First-principles data

crystal, space group, case, observed, functional, remark, result
NaLiCr2F8 (sodium lithium chromium fluoride), "Immm, orthorhombic", (100) in-plane biaxial strain of +2.4%, -, revPBE, -, highest spin magnetic moment among all atomic sites 2.773 Bohr magnetons
Ti3Ta3Al2C4 (titanium tantalum aluminum carbide), "P3m1, trigonal", (10-10) in-plane biaxial strain of -1%, -, PBEsol, -, atomic volume 12.5 Å³/atom
ZrTiSn2S8 (zirconium titanium tin sulfide), -, "nanosheet, biaxial strain ε∥ = +4%", -, PBE, -, VBM depth below vacuum 6.63 eV
AlGa2P2Sb, "P3m1, trigonal", in the Ga2AlAs2Sb lattice, -, MACE-MPA-0 (machine-learned potential), without LO-TO splitting, highest optical phonon frequency at Γ 377 cm^-1
SnRe3S4Se4, "Pmm2, orthorhombic", -, -, vdW-DF-cx, -, average DOS within approximately ±0.4 eV of the Fermi level 0.359 states/eV per atom
Nb2HfCN2, "P3m1, trigonal", shear strain of +2.25% between the [1-100] and [0001] directions, -, PBEsol, -, calculated bandgap energy 0.00 eV
ZrTiNbN3, Imm2, -, -, PET-OMAD-S (machine-learned potential), -, atomic volume 10.6 Å³/atom
cubic Laves phase Zn2Mg, -, (001) in-plane biaxial strain of -3%, unstrained Zn2Mg (P63/mmc): volume = 16.23 Å³/atom (diffraction), PBE, -, atomic volume 15.7 Å³/atom
Ti2V3MoN6 (titanium vanadium molybdenum nitride), "P3m1, trigonal", -, -, GFN1-xTB (tight binding), doubtful: it relaxed to a cell whose proportions differ from the given one's by over 8%, lowest zone-center optical phonon frequency (negative if imaginary) 76.59 cm^-1
Sn2SiGeSe8, -, "nanosheet, biaxial strain ε∥ = +4.8%", -, HSE06, -, calculated lowest direct bandgap 0.964 eV
ZrSnSe4, P-3m1, -, -, vdW-DF-C09, -, B0 43 GPa
CrSe2, -, sheet, -, PBEsol, not the ground state, "mean nearest-neighbour distance 2.455 angstrom; vertical height h between the lowest and highest atoms 2.979 angstrom; lattice constant a 3.381 angstrom; ⟨dNN⟩ (Cr site, 6-fold coordination) 2.455 angstrom"
Ca2AsCl, "P3m1, trigonal", (0001) in-plane biaxial strain of +1.5%, -, HSE06@PBE, -, calculated bandgap energy 2.43 eV
intermetallic LiCaPb, "P-6m2, hexagonal", -, -, r²SCAN, -, lowest zone-center optical phonon frequency (negative if imaginary) 50.21 cm^-1
ZrHfGe2O8, "Amm2, orthorhombic", in the HfZrTi2O8 lattice, -, SCAN, doubtful, hole effective mass (harmonic mean over directions) 1.886 mₑ
Ti3NiSi8 (titanium nickel silicide), "Pm-3m, cubic", -, -, PBE, -, calculated bandgap energy 0.00 eV